Simulation summary

Ti2P (space group P-62m); r2SCAN; average volume per atom: 14.7 Å^3/atom
C$_{8}$H$_{4}$N$_{4}$O$_{2}$Pb (space group C222$_{1}$, orthorhombic); r²SCAN+rVV10; average volume per atom: 11.5 Å^3/atom; vs experiment: volume 12.18 Å³/atom (296 K, diffraction)
Ca$_{4}$P$_{2}$Te (space group I$\bar{4}$2d, tetragonal); r²SCAN+rVV10; average volume per atom: 25.5 Å^3/atom
BaMnO6SrW (space group F-43m); r²SCAN+U; average volume per atom: 13.5 Å^3/atom
Cu$_{2}$Ca$_{3}$O$_{4}$Br$_{2}$ (space group I4/mmm, tetragonal); r²SCAN+rVV10; average volume per atom: 15.7 Å^3/atom
ScCu$_{3}$Ba$_{4}$O$_{9}$ (space group Pm$\bar{3}$n, cubic); r2SCAN; average volume per atom: 14.7 Å^3/atom
IrGd$_{6}$O$_{12}$ (space group R$\bar{3}$, rhombohedral); r2SCAN; average volume per atom: 14.1 Å^3/atom
YTeF (space group P4/nmm); r²SCAN+rVV10; average volume per atom: 20.5 Å^3/atom